Calculated properties

With GGA-PBE, we obtain for FeV(BO$_{3}$)$_{2}$ (R$\bar{3}$, No. 148) a volume per atom of 9 Å^3/atom. With HSE, we obtain for trigonal rubidium hexafluorogermanate a volume per atom of 16 Å^3/atom. As measured, it has a volume of 15.61 Å³/atom (diffraction). With DFT-LDA, we obtain for GdMgTl2 (Fm-3m) a volume per atom of 24 Å^3/atom. Calculations on Li2V3O7 (P1) with HSE yield a volume per atom of 10 Å^3/atom. With r²SCAN+rVV10, we obtain for Cs$_{2}$PdF$_{6}$ (Fm$\bar{3}$m, No. 225) a volume per atom of 19 Å^3/atom. As measured, Cs2PdF6 (Fm-3m) has a volume of 20.25 Å³/atom (diffraction). Calculations on AgTa(BO$_{3}$)$_{2}$ (R$\bar{3}$, No. 148) with r²SCAN yield a volume per atom of 11 Å^3/atom. With r²SCAN, we obtain for ScNbF$_{6}$ (Fm$\bar{3}$m, No. 225) a volume per atom of 17 Å^3/atom. With r²SCAN+U, we obtain for FeTaV2O8 (Cm) a volume per atom of 12 Å^3/atom.